Computed values

crystal	space group	case	method	remark	result	measured
monoclinic Sr4Sn4AsP3	Cm	-	DFT (PBEsol)	-	highest zone-center phonon frequency of the computed cell 341.8 1/cm; alloy formation enthalpy from the Cmcm parent compounds SrSnAs and SrSnP 2.277 meV atom⁻¹	-
InGa2AlSb4	C2/m	-	SCAN+rVV10	-	mean atomic volume 24.4 Å3/atom	-
rhombohedral MgTiN2 (magnesium titanium nitride)	R-3m	-	B3PW91	-	mean atomic volume 9.7 Å3/atom	-
Nb3Rh	Pm-3n	-0.75% biaxial strain in the (001) plane	r2SCAN meta-GGA	without LO-TO splitting	highest-frequency Γ mode without LO–TO splitting 303 1/cm	-
trigonal intermetallic AlIr2Sn2	P-3m1	-	vdW-DF-cx	-	formation energy -0.42 eV atom⁻¹	-
orthorhombic intermetallic Pt2CuIn	Cmmm	-	rev-vdW-DF2	-	mean atomic volume 15.9 Å3/atom	-
TaMo6	R-3m	-1% biaxial strain in the (0001) plane	DFT (PBEsol)	-	calculated E_gap 0.00 eV	-
tetragonal intermetallic Ir4Pt	I4/m	-	HSE06 hybrid DFT	-	calculated E_gap 0.00 eV	-
tetragonal ordered Cd0.5Hg0.5Te	P-4m2	superlattice with 4/4 periodicity	Stillinger-Weber (force field)	-	mean atomic volume 33.8 Å3/atom	-
In2Al3As4Sb	R3m	-	r2SCAN meta-GGA	-	formation energy -0.44 eV atom⁻¹	-
rhombohedral Sc2PbSnO6 (scandium lead tin oxide)	R3	-	SG4	without LO-TO splitting	highest-frequency Γ mode without LO–TO splitting 653 1/cm	-
cubic ordered Mg0.25Zn0.75O	P-43m	-4.5% [001] uniaxial strain, lateral dimensions fixed	MN15	-	calculated minimum vertical band gap 4.898 eV	Mg0.25Zn0.75O (alloy, P63mc): band gap = 3.83 eV (film, optical absorption)
orthorhombic Mn2RhB2 (manganese rhodium boride)	Cmmm	-	PBEsol+SOC	-	total magnetic moment per atom 1.11 μB per atom	-
trigonal SrSnF6 (strontium tin fluoride)	P312	-	WC	-	softest optical mode frequency at q = 0 (negative if unstable) 56.24 1/cm	-
alpha-magnesium sesquicarbide	-	-3.6% biaxial strain in (001), no Poisson relaxation	DFT (PBEsol)	-	softest optical mode frequency at q = 0 (negative if unstable) 85.11 1/cm; mean high-frequency relative permittivity 5.655; long-wavelength index of refraction (isotropic average) 2.378	-
ZnAl3	C2/m	-	PET-MAD-S 1.6 (machine-learned potential)	-	B0 75 GPa	-